Compound & Symmetry & System & expt. & Theory & Result \\
\hline
HfNb3C2Te4 & P-3m1 & - & - & GGA-PBE & density 7.65 g/cm³; energy above competing phases 53 meV/atom; cohesive energy 5.85 eV/atom; states at Fermi level 0.62 per eV per atom \\
LiCuO & P4/mmm & - & LiCuO (I4/mmm): volume 11.50 Å³/atom (diffraction) & r²SCAN+rVV10 & volume 10.1 Å³/atom \\
orthorhombic RbC8I & Imm2, #44 & - & - & rev-vdW-DF2 & density 3.11 g/cm³; energy above competing phases 56 meV/atom; states at Fermi level 0.00 per eV per atom \\
AgMgF5 & P-1 & - & - & r²SCAN & volume 13.3 Å³/atom \\
MgPdIn & I4mm & - & - & r²SCAN+rVV10 & energy of formation -0.53 eV/atom \\
α-vanadium(V) oxide & - & - & density 3.357 g/cm³, cohesive energy 5.56 eV per atom & r²SCAN+rVV10 & density 3.50 g/cm³; cohesive energy 5.94 eV/atom \\
hexagonal Mn3Fe2WO9 & P6_3cm, #185 & - & - & r²SCAN & net moment 0.33 μB/atom \\
trigonal MnReBr6 & P-31m, #162 & - & - & r²SCAN+U+rVV10 & net moment 0.00 μB/atom \\
orthorhombic K2OsAs2 & Ibam, #72 & - & - & r²SCAN & energy of formation -0.34 eV/atom \\
Cs2NaYCl6 & Fm-3m & - & volume 30.97 Å³/atom (diffraction) & GGA-PBE & volume 32.4 Å³/atom \\
tetragonal CuMnBr4 & P-42c, #112 & - & - & r²SCAN+rVV10 & energy of formation -0.73 eV/atom \\
tetragonal Tl2MnCl6 & I-4, #82 & transition: Néel & - & r²SCAN+U fit to orders, Monte Carlo & Néel temperature by the fit to orders 26 K \\